Within WC, an isolated sheet of WS2 (+4.5% uniaxial strain along the shortest lattice vector, other dimensions fixed) is found to have an E_vac − E_CBM of 4.2 eV.

Within DFT-PBE, PdNi [#164] (under uniaxial strain of -0.75% in the [1-100] direction) is found to have a lattice parameter a of 2.681 Å, a c-axis length of 8.538 Å, a density of 10.27 g/cm^3, an average nearest-neighbour interatomic distance of 2.536 Å, a minimum first-shell distance around Pd of 2.637 Å and a maximum first-shell Pd–neighbour separation r_max of 2.857 Å.

V6CN5 [#10] was studied in DFT (r2SCAN), where its average volume per atom equals 9 A^3/atom.

Within DFT-PBE, MoW2Si6 [#21] (+6.75% shear, axes [100] and [001]) is found to have an average nearest-neighbour interatomic distance of 2.528 Å, a minimum first-shell distance around Si of 2.525 Å and a maximum first-shell Si–neighbour separation r_max of 2.735 Å.

Within DFT-PBE, MgGeN2 [#160] ((0001) biaxial strain, ε = +1.5%) is found to have an E_strained − E_unstrained of 4.930 meV/atom and a mean in-plane normal stress in the tension-positive convention of 3.979 GPa.

Within HSE06+D3(BJ), Au2AgN [#123] is found to have a calculated electronic band gap of 0.6 eV.

SnTi3O8 [#12] was studied in DFT-PBEsol, where its average volume per atom equals 11 A^3/atom.

NbScBa2O6 [#123] was studied in MACE-MPA-0 (machine-learned potential), where its average volume per atom equals 15 A^3/atom.

ZnMn3C [#221] was studied in SevenNet-l3i5 (machine-learned potential), where its ΔH_f equals -0.1 eV atom⁻¹.

IrCaO3 [#63] ((001) biaxial strain, ε = -1%) was studied in DFT-PBE, where its maximum first-shell Ca–neighbour separation r_max equals 2.535 Å and its strain component in the direction normal to (001) equals 0.588 %.

TlCsCl3 [#225] (+2% [110] uniaxial strain, lateral dimensions fixed) was studied in DFT-PBEsol, where its hole effective mass m_h* harmonically averaged over directions equals 0.556 m0, its E_strained − E_unstrained equals 0.846 meV/atom and its uniaxial stress σ (positive in tension) equals 0.499 GPa.

Within HSE06@PBE, In2SeS [#156] (external pressure of 3 GPa) is found to have a calculated direct band gap of 1.314 eV.

Within PBE+U, BaNi2P2O8 [R-3] is found to have a largest on-site spin moment of 1.800 Bohr magnetons. As measured, BaNi2P2O8 (R-3) has an ordered moment of 2 μB (for Ni, 4.2 K, neutron diffraction).

Within DFT-PBEsol, NbTi3Si2Ge2 [Pmm2] (-0.8% biaxial strain in the (001) plane) is found to have an average volume per atom of 15 A^3/atom.

In2GaAlN4 [P3m1] (at 9 GPa) was studied in DFT-PBE, where its calculated direct band gap equals 0.705 eV.

Within MACE-MPA-0+D3(BJ) (machine-learned potential), HgO [#154] ((0001) biaxial strain, ε = +0.75%) is found to have a min. optical phonon freq. at Γ (imag. as negative) of 43.38 cm⁻¹.

Within DFT-PBE, Sr2MgWO6 [Fm-3m] (at 2 GPa) (remark: doubtful) is found to have an average electron effective mass of 1.12 m0.

Within DFT-PBEsol, Sn3GeTe4 [R3m] (-2.4% biaxial strain in the (10-10) plane) is found to have an E_strained − E_unstrained of 7.397 meV/atom and a mean in-plane normal stress in the tension-positive convention of -1.688 GPa.

Within DFT-PBE, BiGa [#129] is found to have a mean density of states in a window of roughly ±0.4 eV centred on E_F of 0.354 states/eV per atom.

1T-TiSe2 [P-3m1] (-1.6% biaxial strain in the (0001) plane) was studied in DFT (LDA), where its average volume per atom equals 20 A^3/atom. Measurements on unstrained TiSe2 (P-3m1) find a volume of 21.80 Å³/atom (diffraction).

Ge2BiInS5 [#156] was studied in r2SCAN+rVV10, where its average volume per atom equals 23 A^3/atom.

GaPt8Lu2Sb [#160] was studied in MACE-MPA-0 (machine-learned potential), where its ΔH_f equals -0.7 eV atom⁻¹.

ZrHfAs4 [#31] (under biaxial strain of +3% in the (100) plane, other dimensions fixed) was studied in DFT (LDA), where its average nearest-neighbour interatomic distance equals 2.733 Å, its minimum first-shell distance around Zr equals 2.805 Å and its maximum first-shell Zr–neighbour separation r_max equals 3.027 Å.

Within DFT-PBE, Zr3Hf2N5 [#166] (under biaxial strain of +3% in the (0001) plane, other dimensions fixed) is found to have a mean density of states in a window of roughly ±0.2 eV centred on E_F of 0.353 states/eV per atom, an E_strained − E_unstrained of 36.42 meV/atom and a mean in-plane normal stress in the tension-positive convention of 15.52 GPa.

SiGe [#187] (external pressure of 1.5 GPa) was studied in SCAN, where its average volume per atom equals 21 A^3/atom.

PX-phase TiPbO3 was studied in LAK, where its calculated electronic band gap equals 2.9 eV.

Within DFT-PBEsol, SnFeBa2O6 [#123] (under uniaxial strain of -0.75% in the [001] direction) is found to have a largest on-site spin moment of 2.895 Bohr magnetons, an E_strained − E_unstrained of 0.584 meV/atom and a uniaxial stress σ (positive in tension) of -1.754 GPa.

Within DFT-PBEsol, ScBN2 [#156] (constrained to the AlBN2 lattice) is found to have a calculated direct band gap of 1.956 eV.

VC [P-6m2] (+2% biaxial strain in the (0001) plane, other dimensions held) was studied in DFT (r2SCAN) (remark: without LO-TO splitting), where its highest optical phonon frequency at Γ equals 487 cm⁻¹.

Within MACE-MPA-0 (machine-learned potential), cuprite Cu2O is found to have an average volume per atom of 13 A^3/atom. As measured, it has a volume of 12.96 Å³/atom (diffraction).

CoVSi [#62] ((001) biaxial strain, ε = -1.5%) was studied in DFT-PBEsol (remark: doubtful: the average over energy may be far from the value at the Fermi level itself, and can even change the other way), where its mean density of states in a window of roughly ±0.4 eV centred on E_F equals 0.732 states/eV per atom.

TaAlBa2O6 [#123] ((100) biaxial strain, ε = -1%) was studied in DFT-PBEsol, where its E_strained − E_unstrained equals 3.035 meV/atom and its mean in-plane normal stress in the tension-positive convention equals -3.532 GPa.